First-principles data

With PBE, we obtain for silicon carbide (space group P6_3/mmc, #194) (at 10 GPa) a density of 4.048 g/cm³, a mean distance to the nearest neighbour of 2.019 Å and a shortest distance from Si to another atom of 2.019 Å. Measurements on SiC (6H + 15R) at ambient pressure find a density of 3.22 g/cm³ (ceramic, hot-pressed, Archimedes water immersion).

Calculations on AlPdLi2 (space group F-43m, #216) with PBEsol yield a density of 4.450 g/cm³, a mean distance to the nearest neighbour of 2.613 Å, a lattice constant a of 6.035 Å and a mean distance from the Pd site to its 8 nearest neighbours of 2.613 Å. In experiments on it, a = 6.033 Å (diffraction).

With PBE, we obtain for Ta3Cr2NbC6 (space group P3, #143) a density of 9.958 g/cm³, a mean distance to the nearest neighbour of 2.037 Å, a lattice constant a of 5.193 Å, a lattice constant c of 5.795 Å and a mean distance from the Nb site to its 6 nearest neighbours of 2.183 Å.

Calculations on Ge7C (space group P3m1, #156) with PBE yield a density of 5.152 g/cm³, a mean distance to the nearest neighbour of 2.314 Å, a lattice constant a of 3.885 Å, a lattice constant c of 12.83 Å and a mean distance from the C site to its 4 nearest neighbours of 2.242 Å.

Calculations on rock salt zinc telluride (space group Fm-3m, #225) with LDA yield a density of 7.255 g/cm³, a mean distance to the nearest neighbour of 2.806 Å, a lattice constant a of 5.611 Å and a mean distance from the Zn site to its 6 nearest neighbours of 2.806 Å. As measured, ZnTe (sphalerite, F-43m) has a density of 5.668 g/cm³.

Calculations on HgPCl (space group R3m, #160) with PBE+D3(BJ) yield a density of 5.414 g/cm³, a mean distance to the nearest neighbour of 2.270 Å, a lattice constant a of 4.402 Å, a lattice constant c of 14.64 Å and a mean distance from the Cl site to its first shell of neighbours of 2.127 Å.

Calculations on LiAgH2 (space group Pmn21) with PBE yield a density of 4.556 g/cm³, a mean distance to the nearest neighbour of 1.864 Å, a lattice constant a of 3.154 Å, a lattice constant b of 5.363 Å, a lattice constant c of 5.035 Å and a mean distance from the H site to its first shell of neighbours of 1.872 Å.

With LDA, we obtain for InAl2AsSb2 (space group I-4m2) a density of 4.809 g/cm³, a mean distance to the nearest neighbour of 2.596 Å, a lattice constant a of 4.300 Å, a lattice constant c of 18.20 Å and a mean distance from the Al site to its 4 nearest neighbours of 2.576 Å.

With PBEsol, we obtain for PbFe3 (space group Fm-3m, #225) a density of 11.33 g/cm³, a mean distance to the nearest neighbour of 2.613 Å, a lattice constant a of 6.034 Å and a mean distance from the Pb site to its 8 nearest neighbours of 2.613 Å.

Calculations on CdPt2Ca (space group Fm-3m, #225) with PBEsol yield a density of 12.31 g/cm³, a mean distance to the nearest neighbour of 2.875 Å, a lattice constant a of 6.640 Å and a mean distance from the Pt site to its 8 nearest neighbours of 2.875 Å.

With PBEsol, we obtain for ZnCdCa2O4 (space group Pmm2, #25) a density of 5.403 g/cm³, a mean distance to the nearest neighbour of 2.258 Å, a lattice constant a of 3.275 Å, a lattice constant b of 4.691 Å, a lattice constant c of 6.440 Å and a mean distance from the Ca site to its 6 nearest neighbours of 2.343 Å.

Calculations on Fe5Ni3Pt2 (space group R-3m) with PBE yield a density of 10.92 g/cm³, a mean distance to the nearest neighbour of 2.464 Å, a lattice constant a of 4.173 Å, a lattice constant c of 25.57 Å and a mean distance from the Ni site to its 8 nearest neighbours of 2.525 Å.

Calculations on Ni4CdCaO8 (space group F-43m, #216) with LDA yield a density of 5.796 g/cm³, a mean distance to the nearest neighbour of 1.958 Å, a lattice constant a of 8.389 Å and a mean distance from the Ca site to its 4 nearest neighbours of 2.131 Å.

With PBEsol, we obtain for MnFeCo (space group I4mm) (-1% uniaxial strain along [100]) a density of 8.516 g/cm³, a mean distance to the nearest neighbour of 2.415 Å, a shortest distance from Co to its first shell of neighbours of 2.407 Å, a longest distance from Co to its first shell of neighbours of 2.431 Å and a mean transverse strain of 0.393 %.

With PBE, we obtain for VTa3P4 (space group Pmm2) a density of 9.697 g/cm³, a mean distance to the nearest neighbour of 2.480 Å, a lattice constant a of 3.285 Å, a lattice constant b of 6.580 Å, a lattice constant c of 5.685 Å and a mean distance from the Ta site to its 6 nearest neighbours of 2.529 Å.

With LDA, we obtain for Al7Pt3 (space group Im-3m, #229) (-3% biaxial strain in the (110) plane) a density of 8.110 g/cm³, a mean distance to the nearest neighbour of 2.486 Å, a shortest distance from Pt to its first shell of neighbours of 2.473 Å, a longest distance from Pt to its first shell of neighbours of 2.761 Å and a strain normal to the (110) plane of 2.965 %.

With PBEsol, we obtain for half-Heusler NiErSb (space group F-43m, #216) (-0.75% biaxial strain in the (001) plane) a density of 9.534 g/cm³, a mean distance to the nearest neighbour of 2.699 Å, a shortest distance from Sb to its first shell of neighbours of 2.699 Å, a longest distance from Sb to its first shell of neighbours of 2.699 Å and a strain normal to the (001) plane of 0.377 %.

Calculations on Ga2SnO4 (space group Ama2, #40) with PBEsol yield a density of 5.165 g/cm³, a mean distance to the nearest neighbour of 1.884 Å, a lattice constant a of 8.441 Å, a lattice constant b of 9.489 Å, a lattice constant c of 5.172 Å and a mean distance from the Sn site to its 5 nearest neighbours of 2.420 Å.

Calculations on Sn2As2O7 (space group P21/c) with PBEsol yield a density of 4.511 g/cm³, a mean distance to the nearest neighbour of 1.774 Å, a lattice constant a of 5.364 Å, a lattice constant b of 10.10 Å, a lattice constant c of 7.454 Å and a β of the conventional cell of 114.5 °.

Calculations on PbSi5Ge6 (space group P3m1, #156) with PBE yield a density of 4.601 g/cm³, a mean distance to the nearest neighbour of 2.448 Å, a lattice constant a of 4.029 Å, a lattice constant c of 20.11 Å and a mean distance from the Pb site to its 4 nearest neighbours of 2.696 Å.

Calculations on B2 YZn (space group Pm-3m) with PBEsol yield a density of 5.874 g/cm³, a mean distance to the nearest neighbour of 3.048 Å, a lattice constant a of 3.520 Å and a mean distance from the Y site to its 8 nearest neighbours of 3.048 Å. Experimentally, YZn (Pm-3m) has a = 3.577 Å.

With PBEsol, we obtain for GaNbC2 (space group P63mc) a density of 5.816 g/cm³, a mean distance to the nearest neighbour of 2.012 Å, a lattice constant a of 3.385 Å, a lattice constant c of 10.74 Å and a mean distance from the Nb site to its 4 nearest neighbours of 2.047 Å.

With PBEsol, we obtain for NbRu4MoC6 (space group P-6m2) a density of 9.250 g/cm³, a mean distance to the nearest neighbour of 2.140 Å, a lattice constant a of 2.893 Å, a lattice constant c of 16.47 Å and a mean distance from the Ru site to its 6 nearest neighbours of 2.145 Å.

Calculations on BiCuO2 (space group R-3m, #166) with PBE yield a density of 9.287 g/cm³, a mean distance to the nearest neighbour of 2.379 Å, a lattice constant a of 3.570 Å, a lattice constant c of 14.80 Å and a mean distance from the Cu site to its 6 nearest neighbours of 2.354 Å.